First-principles data

Cu [Im-3m] | GFN1-xTB (tight binding) | volume 14.1 Å³ per atom [observed: Cu (Fm-3m): volume 11.81 Å³/atom (diffraction)]
C1 Sc1 Y1 [P2/m] | HSE12s | volume 20.4 Å³ per atom
Al2Te5 [I4/m] | r²SCAN | lowest optical phonon at the zone centre (negative if imaginary) 72.71 cm⁻¹ | mean lattice thermal conductivity at 300 K 2.808 W/(m K) | lattice thermal conductivity across the c axis at 300 K 2.325 W/(m K) | lattice thermal conductivity along the c axis at 300 K 3.775 W/(m K) | mean lattice thermal conductivity at 300 K with a single isotope of each element 2.858 W/(m K)
Cl1 F1 I1 Lu1 [R3m] | rVV10 (remark: without LO-TO splitting) | highest zone-center phonon frequency 336 cm⁻¹
S1 Ti2 [P6_3/mmc] | BEEF-vdW | volume 16.1 Å³ per atom [observed: S1 Ti2 (Pnnm): volume 14.72 Å³/atom (diffraction)]
ordered Zr0.5Ti0.5Br4 [P2] | MACE-MPA-0+D3(BJ) (machine-learned potential) | bulk modulus 13 GPa
Cu1 H3 Sr1 [Cmc2_1], under an applied pressure of 10 GPa | HSE | calculated smallest direct gap 2.398 eV
BeCd3Se2Te2 [Pmm2], on the lattice of BeHg3Se2Te2 | r²SCAN (remark: without LO-TO splitting) | highest zone-center phonon frequency 433 cm⁻¹
Cr1 Mo4 [R-3m] | HSE (remark: without LO-TO splitting) | highest zone-center phonon frequency 279 cm⁻¹
LaAlS2 [P21/m] | r²SCAN | hole mass (harmonic mean over directions) 0.775 m_e | highest zone-centre vibration of the computed cell 425.0 cm⁻¹
Al1 F4 Tl1 [P4/mmm] | PET-MAD-S 1.6 (machine-learned potential) | lowest optical phonon at the zone centre (negative if imaginary) 31.28 cm⁻¹
rutile TiO2 | GGA-PBEsol | lowest optical phonon at the zone centre (negative if imaginary) 65.84 cm⁻¹